Calculated properties

Mg4CrRhV6O16 (R-3m, rhombohedral) was studied in r²SCAN, where its atomic volume equals 10.6 A^3/atom. Within HSE, MgAl2S4 (magnesium thioaluminate) (Pnma, orthorhombic) is found to have an atomic volume of 19.2 A^3/atom. When MgAl2S4 (Pnma) is measured, the volume is 19.10 Å³/atom (diffraction). Within r²SCAN, MnAlSi62 (R3m) is found to have an atomic volume of 20.3 A^3/atom. Within HSE, Cu2ScGaO4 (C2/c, monoclinic) is found to have an atomic volume of 11.9 A^3/atom. Within HSE, pyrochlore Y2Ge2O7 (Fd-3m) is found to have an atomic volume of 11.0 A^3/atom. Experimentally, Y2Ge2O7 (P43212) has a volume of 13.01 Å³/atom (295 K, diffraction). Within r²SCAN, Ta3ZnN (Cmcm, orthorhombic) is found to have an atomic volume of 14.2 A^3/atom. Within r²SCAN+rVV10, BaCdSiTe4 (Ama2, orthorhombic) is found to have an atomic volume of 35.7 A^3/atom. Li3Eu3Te2O12 garnet was studied in r²SCAN, where its atomic volume equals 12.0 A^3/atom. Within PBE0, Ca24Mg7AuO32 (C2/m, monoclinic) is found to have an atomic volume of 12.8 A^3/atom. Bi2S3 (bismuth sulfide) (R-3m, rhombohedral) was studied in vdW-DF-cx, where its atomic volume equals 25.7 A^3/atom. Measurements on Bi2S3 (Pnma) find a volume of 25.11 Å³/atom (diffraction). KTaTeO6 (Imma, orthorhombic) was studied in HSE, where its atomic volume equals 14.9 A^3/atom. Mg2Sc2Te5 (P6_3/mmc, hexagonal) was studied in r²SCAN, where its atomic volume equals 29.0 A^3/atom. CsRb5Mg5Br2Cl14 (I4mm, tetragonal) was studied in r²SCAN+rVV10, where its atomic volume equals 26.4 A^3/atom. La2Ti3O9 (I23, cubic) was studied in r²SCAN, where its atomic volume equals 13.3 A^3/atom. Within HSEsol, Hf2TiO6 (C2/c, monoclinic) is found to have an atomic volume of 10.8 A^3/atom. FeRhPt4 (P2/m, monoclinic) was studied in r²SCAN, where its atomic volume equals 14.7 A^3/atom. MgHg4S5 (I-4m2, tetragonal) was studied in r²SCAN+rVV10, where its atomic volume equals 24.9 A^3/atom. CsBa6TiRu4O18 (P-3m1) was studied in r²SCAN+rVV10, where its atomic volume equals 15.6 A^3/atom. Bi2Ge2S5 (P-3m1, trigonal) was studied in r²SCAN+rVV10, where its atomic volume equals 23.2 A^3/atom. Within B3LYP, Nb9As4S8 (P-62m, hexagonal) is found to have an atomic volume of 18.5 A^3/atom. Within GGA-PBEsol, Zr2Ni2Cu5 (C2/m) is found to have an atomic volume of 13.2 A^3/atom. Within r²SCAN, Ba3Sc2O6 (I4/mmm) is found to have an atomic volume of 16.8 A^3/atom. Ti4C2O (C2/m, monoclinic) was studied in r²SCAN, where its atomic volume equals 11.3 A^3/atom. Within r²SCAN, DySF (P4/nmm) is found to have an atomic volume of 16.1 A^3/atom. ReAu3AlSi (P4/nmm, tetragonal) was studied in r²SCAN, where its atomic volume equals 15.5 A^3/atom. Ba6La3Cu6Ta3O25 (Cmmm, orthorhombic) was studied in r²SCAN, where its atomic volume equals 13.3 A^3/atom. GdGa15As16 (I-43m) was studied in r²SCAN, where its atomic volume equals 23.5 A^3/atom. Within r²SCAN+rVV10, K3As2 (P21) is found to have an atomic volume of 37.7 A^3/atom. CaH2 (P-3m1) was studied in HSE06+D3, where its atomic volume equals 14.1 A^3/atom. Measurements on CaH2 (Pnma) find a volume of 12.25 Å³/atom (150 K, diffraction). Zn30OTe24S5 (Cm, monoclinic) was studied in HSEsol, where its atomic volume equals 25.6 A^3/atom. Within r²SCAN+rVV10, MgHg2Se2S (Cmc21) is found to have an atomic volume of 26.7 A^3/atom. MnTa(PO4)3 (R-3, rhombohedral) was studied in r²SCAN+U, where its atomic volume equals 12.9 A^3/atom.